DFT results

crystal; space group; case; theory; remark; top optical phonon [cm⁻¹]; measured
MgSbSe2I; C2/m, #12; +0.8% [100] uniaxial strain; r2SCAN meta-GGA; without LO-TO splitting; 261; -
In3GaBi4; I-42m, #121; -; GGA-PBEsol; without LO-TO splitting; 172; -
Mg2In3GaO8; R-3m; -; MACE-MPA-0 (machine-learned potential); without LO-TO splitting; 594; -
α-krypton(II) fluoride; -; pressure: 4 GPa; rVV10; without LO-TO splitting; 474; -
ScAlN2; P3m1; -2.25% uniaxial strain along [11-20]; r2SCAN meta-GGA; without LO-TO splitting; 698; -
RbPdH3; P63/mmc, #194; -; DFT-LDA; without LO-TO splitting; 1472; -
SnCu; P6/mmm, #191; -; GGA-PBEsol; without LO-TO splitting; 201; -
N (elemental nitrogen); P42/mnm, #136; pressure: 3 GPa; CHGNet 0.3.0+D3(BJ) (machine-learned potential); without LO-TO splitting; 2429; N2 (Pa-3) at ambient pressure: highest zone-centre phonon = 2328 cm⁻¹ (Raman)